{"formula": "ZrCrPt6", "sg": "P4/mmm, no. 123", "case": "lattice parameters set to VCrPt6 values", "xc": "PBEsol", "net moment [μB per atom]": 0.35}
{"formula": "awaruite (Ni3Fe)", "xc": "PBEsol", "density of states within about 0.2 eV of the Fermi level [states/eV per atom]": 0.742, "mean Fermi velocity [10⁵ m/s]": 2.972, "spin polarisation near the Fermi level [%]": -57.50, "shear modulus (Hill average) [GPa]": 109.2, "Young's modulus (Hill average) [GPa]": 281.9, "elastic constant C11 [GPa]": 317.3, "experiment": "C11 246 GPa (298 K)"}
{"formula": "Ga2Al4P3As3", "sg": "Cm", "xc": "r2SCAN", "energy of formation [eV per atom]": -0.62}
{"formula": "Bi", "sg": "I4/mmm", "xc": "rVV10", "remark": "doubtful", "volume [Å³ per atom]": 32.3, "experiment": "Bi (R-3m): volume 34.99 Å³/atom (4 K, diffraction)"}
{"formula": "CdMg3Zn4Se8", "sg": "P3m1, no. 156", "xc": "PBEsol", "lowest optical phonon at the zone centre (negative if imaginary) [cm⁻¹]": 19.09}
{"formula": "FeCoNi6", "sg": "P4/mmm", "xc": "LDA", "density of states within about 0.2 eV of the Fermi level [states/eV per atom]": 1.348, "spin polarisation near the Fermi level [%]": -76.05, "shear modulus (Hill average) [GPa]": 117.2, "Young's modulus (Hill average) [GPa]": 304.8, "elastic constant C11 [GPa]": 444.5, "elastic constant C12 [GPa]": 116.5}
{"formula": "C7H5As", "sg": "Pc, no. 7", "xc": "PET-OMAD-S+D3(BJ) (machine-learned potential)", "volume [Å³ per atom]": 11.6}
{"formula": "Fe2Pd3Ni3", "sg": "Pmmm, no. 47", "xc": "mBEEF", "net moment [μB per atom]": 1.25}
{"formula": "TiCo5", "sg": "F-43m", "case": "+2.25% biaxial strain in the (001) plane", "xc": "mBEEF", "remark": "doubtful", "net moment [μB per atom]": 1.18}
{"formula": "ScTeCl", "case": "sheet", "xc": "PBEsol", "calculated band gap [eV]": 0.79}
{"formula": "AgCeCu2", "sg": "P63/mmc, no. 194", "xc": "MACE-MPA-0 (machine-learned potential)", "bulk modulus [GPa]": 67}
{"formula": "BaAl2O4", "sg": "P6322", "case": "+1.2% uniaxial strain along [0001]", "xc": "HSE06", "volume [Å³ per atom]": 15.0, "experiment": "unstrained BaAl2O4 (P6322): volume 14.82 Å³/atom (diffraction)"}
{"formula": "CaYB2O6", "sg": "R-3, no. 148", "xc": "SevenNet-0 (machine-learned potential)", "bulk modulus [GPa]": 84}
{"formula": "Cu2MoSe4", "sg": "I-42m", "xc": "rev-vdW-DF2", "bulk modulus [GPa]": 29}
{"formula": "Ag2IrBr6", "sg": "Fm-3m, no. 225", "xc": "HSE12s", "calculated band gap [eV]": 0.00}
{"formula": "CrHfCN", "sg": "R3m, no. 160", "xc": "PET-OMat-S (machine-learned potential)", "remark": "not the ground state", "bulk modulus [GPa]": 222}
{"formula": "Sc2MnIr3", "sg": "P-3m1, no. 164", "xc": "PBEsol", "density of states within about 0.2 eV of the Fermi level [states/eV per atom]": 0.405, "spin polarisation near the Fermi level [%]": 61.94, "largest spin moment on one atom [μB]": 3.620}
{"formula": "Ag4CaBi2", "sg": "C2/m, no. 12", "xc": "PET-MAD-S 1.6 (machine-learned potential)", "volume [Å³ per atom]": 23.4}
{"formula": "Ga3AlSbAs3", "sg": "P3m1, no. 156", "xc": "GFN1-xTB (tight binding)", "bulk modulus [GPa]": 58}
{"formula": "V3Mn5Co3Zn", "sg": "P3m1, no. 156", "xc": "PBEsol", "net moment [μB per atom]": 0.08}
{"formula": "PtPd6Au", "sg": "P4/mmm, no. 123", "xc": "HSE06", "calculated band gap [eV]": 0.00}
{"formula": "Ba2MnGa2O6", "sg": "R-3m", "xc": "OFR2", "calculated band gap [eV]": 0.48}
{"formula": "SrMg2Te3", "sg": "P-3m1", "xc": "PBEsol", "lowest optical phonon at the zone centre (negative if imaginary) [cm⁻¹]": 52.23, "onset of strong absorption (10 per μm) [eV]": 2.512, "reflectance at 589 nm [%]": 31.43, "refractive index at 589 nm": 3.546, "extinction coefficient at 589 nm": 0.134, "refractive index at 193 nm": 1.327}
{"formula": "C4H6Se", "sg": "C2/c, no. 15", "xc": "DD-RSH-CAM", "calculated smallest direct gap [eV]": 4.260}
{"formula": "A15 Cr3Pt", "sg": "Pm-3n, no. 223", "case": "(111) plane strained biaxially by +0.75%", "xc": "r2SCAN-L", "density of states within about 0.2 eV of the Fermi level [states/eV per atom]": 1.511, "energy relative to the unstrained cell [meV/atom]": 0.872, "mean in-plane stress, positive in tension [GPa]": 1.602}
{"formula": "Sr3CuMoO6", "sg": "C2/c, no. 15", "xc": "PBEsol", "density [g/cm³]": 5.557, "mean distance to the nearest neighbour [Å]": 2.087, "lattice constant a [Å]": 9.609, "lattice constant b [Å]": 9.847, "lattice constant c [Å]": 6.552, "β of the conventional cell [°]": 92.11}
{"formula": "Zr2V2C3N", "sg": "R-3m, no. 166", "xc": "PBEsol", "volume [Å³ per atom]": 10.6}
{"formula": "Pd12AuSn3", "sg": "P4/mmm", "case": "-1% uniaxial strain along [001]", "xc": "PBEsol", "calculated band gap [eV]": 0.00}
{"formula": "Y2Co5P2", "sg": "P4/mmm, no. 123", "xc": "PBEsol", "calculated band gap [eV]": 0.00}
{"formula": "SnCdS2", "sg": "P-3m1, no. 164", "xc": "RPA@r2SCAN", "remark": "doubtful: it includes the strain energy of another functional's geometry", "energy of formation [eV per atom]": -0.56}
{"formula": "Mo2VTe6", "sg": "C2/m", "xc": "LDA", "net moment [μB per atom]": 0.16}
{"formula": "PbBi2HfO6", "sg": "R3", "case": "on the lattice of CaBi2HfO6", "xc": "PBEsol", "elastic constant C33 [GPa]": 64.33, "elastic constant C44 [GPa]": 34.55, "Poisson's ratio (Hill average)": 0.402}